Calculated properties

NbWSe5 [P21/m] was studied in rev-vdW-DF2, where its volume equals 21.7 Å³ per atom.
ordered HfSi1.5Ge0.5 [Amm2] was studied in r2SCAN, where its volume equals 16.6 Å³ per atom.
Within PBEsol, NaGaCr2O8 [C2/m] is found to have a volume of 13.3 Å³ per atom.
Within r²SCAN+D3(BJ), C5H5Cl3Ti [P21/m] (at 1.5 GPa) is found to have a volume of 12.8 Å³ per atom. Measurements on C5H5Cl3Ti (P21/m) at ambient pressure find a volume of 14.71 Å³/atom (296 K, diffraction).